DFT results

According to HSE06@PBE, a (110) film of SnSeS (about 8 Å thick ({100} on the underlying cubic axes)) has a calculated E_g of 1.5 eV.
According to PBE+D3(BJ), ordered Hg0.5Cd0.5Te in P-4m2, No. 115 has a calculated E_g of 0.0 eV.
As measured, bulk Zr0.5Ti0.5O2 (alloy, Pbcn) has a band gap of 3.65 eV (diffuse reflectance at room temperature). According to RPBE, the (110) surface plane of ordered Zr0.5Ti0.5O2 in Pmc21, No. 26 (slab thickness = 3.6 Å) has a calculated E_g of 3.5 eV.
When bulk TiH2 (Fm-3m) is measured, the band gap is 0 eV (metallic, no gap). At the r²SCAN level, the (111) surface plane of cubic TiH2 (slab thickness = 15.3 Å) shows a calculated E_g of 0.0 eV.
When bulk GaSb (zinc blende, F-43m) is measured, the band gap is 0.81 eV (0 K, low-temperature photoluminescence). At the GGA-PBE level, the (110) surface plane of cubic GaSb (slab thickness = 4.4 Å) shows a calculated E_g of 0.9 eV.
At the GGA-PBEsol level, the (11-20) surface plane of AlInCu2O4 in P-3m1, No. 164 (slab thickness = 7.7 Å) shows a calculated E_g of 0.4 eV.
In experiments on SnS2 (P-3m1), the band gap is 2.3 eV (hexagonal). At the r2SCAN+D3(BJ) level, 2H-SnS2 shows a calculated E_g of 1.5 eV.
Measurements on bulk MgGeO3 (Pbca) find an optical gap of 5.68 eV (polycrystal, 295 K, diffuse reflectance). According to DFT-LDA, the (0001) surface plane of MgGeO3 ilmenite (slab thickness = 13.9 Å) has a calculated E_g of 3.5 eV.
According to HSE06@PBE, the (11-20) surface plane of NbTaLi2O6 in R-3, No. 148 (slab thickness = 10.4 Å) (remark: doubtful: the cells may differ in a second way, such as a distortion that only some of them made, so their differences needn't come from the stated change) has a calculated E_g of 5.2 eV.
According to GGA-PBEsol, the (010) surface plane of MnW in Cmmm, No. 65 (slab thickness = 6.4 Å) has a calculated E_g of 0.0 eV.
According to GGA-PBEsol, AlSc3Ga4O12 in P1, No. 1 has a calculated E_g of 3.1 eV.
As measured, bulk PbS0.5Se0.5 (alloy, Fm-3m) has a band gap of 0.33 eV (300 K). According to HSE06@PBE, the (110) surface plane of ordered PbS0.5Se0.5 in P4mm, No. 99 (slab thickness = 18.4 Å) has a calculated E_g of 1.4 eV.